{"compound": "BCu3O5", "space_group": "P2_1/c, #14", "method": "DFT-r2SCAN", "magnetic moment per atom [Bohr magnetons per atom]": 0.0}
{"compound": "Cu2ZnGeTe3S", "space_group": "Cm", "system": "Ge on Cu's site", "method": "a hydrogen-like model (on r2SCAN+rVV10's band mass)", "remark": "a hydrogen-like estimate", "donor level below the CBM (HSE06) [eV]": 0.02, "ionisation energy of the defect's deepest level with respect to the nearer band edge (HSE06) [eV]": 0.02}
{"compound": "Ag2S3SeSnZn", "space_group": "Cm, #8", "method": "DFT-HSE06", "calculated E_g [eV]": 1.1}
{"compound": "TaTe4W", "space_group": "Pmn2_1, #31", "system": "neutral W vacancy (V_W), in the tungsten-rich limit", "method": "r2SCAN+rVV10", "E_f [eV]": 1.6}
{"compound": "BiSbSe2Te", "space_group": "R3m, #160", "experiment": "BiSbSe2Te (tetradymite solid solution, R-3m): band gap = 0.3 eV (77 K, scanning tunneling spectroscopy)", "method": "HSE06+D3", "calculated E_g [eV]": 0.5}
{"compound": "BiCuO8W2", "space_group": "P-1, #2", "method": "DFT-HSE06", "magnetic moment per atom [Bohr magnetons per atom]": 0.0}
{"compound": "Sc2MgC", "space_group": "R-3m", "system": "(0001) surface", "method": "DFT-r2SCAN", "surface formation energy [J/m²]": 1.0}
{"compound": "Mo7Ti", "space_group": "P4/mmm, #123", "system": "(111) facet", "method": "DFT-r2SCAN", "work function [eV]": 4.0}
{"compound": "Ag2InTe3", "space_group": "Cc, #9", "method": "r2SCAN+rVV10, with faces that a learned potential relaxed and DFT didn't", "formation energy of a 5 nm nanoparticle from MLIP-relaxed slabs (no DFT relaxation) [eV per atom]": -0.098}
{"compound": "ThBi", "space_group": "Pm-3m", "system": "(221) surface", "method": "r2SCAN+rVV10", "surface formation energy [J/m²]": 1.0}
{"compound": "Ir2O6Sb", "space_group": "C2/m, #12", "method": "r2SCAN+rVV10", "cell volume per atom [A^3/atom]": 11}
{"compound": "HfCo3Si2", "space_group": "Pmmn", "method": "DFT-r2SCAN", "remark": "the magnetic order is undecided", "maximum local moment m_max [Bohr magnetons]": 0.97, "spontaneous magnetization [T]": 0.00, "absolute spin polarisation at the Fermi level [%]": 0.00, "lowest energy among non-FM spin configurations, referenced to FM [meV per magnetic atom]": -1}